PBEsol run on Cu2Co4Nb3Ti (space group #38) finished: volume = 13.4 Å³ per atom
r²SCAN run on V5Al4 (space group I4/mmm) finished: volume = 14.1 Å³ per atom
r2SCAN+D3(BJ) run on SnSr2O2S2 (space group #12) finished: volume = 19.6 Å³ per atom
r²SCAN run on Sn6Se5 (space group C2/m) finished: volume = 27.5 Å³ per atom
SevenNet-0 (machine-learned potential) run on Al5NiCo4 (space group #123) finished: volume = 11.7 Å³ per atom
PBEsol run on cubic AlAs finished: volume = 22.9 Å³ per atom [observed: volume = 22.67 Å³/atom (diffraction)]
PBEsol run on Ag3Ta (space group #123) finished: volume = 17.1 Å³ per atom
MACE-MPA-0 (machine-learned potential) run on V5Si (space group #65) finished: volume = 12.9 Å³ per atom
HSE06 run on Ru3CoRh2Al6 (space group Cmmm) finished: volume = 12.8 Å³ per atom
r²SCAN run on Zn2CdS3 (space group #9) finished: volume = 21.3 Å³ per atom
MS2 run on body-centered cubic Mo finished: volume = 15.5 Å³ per atom [observed: volume = 15.59 Å³/atom (diffraction)]
r²SCAN run on Fe3RuP4 (space group C2) finished: volume = 12.0 Å³ per atom
PBEsol run on Ag4Hg2Ge2Te3SSe4 (space group P1) finished: volume = 27.2 Å³ per atom
optPBE-vdW run on Au5Ga2SnPb (space group Cm) finished: volume = 22.0 Å³ per atom
PBEsol run on SnAlCuSc (space group #47) finished: volume = 17.4 Å³ per atom
PET-OMat-S (machine-learned potential) run on MgPb5TeSe3S2 (space group #107) finished: volume = 28.9 Å³ per atom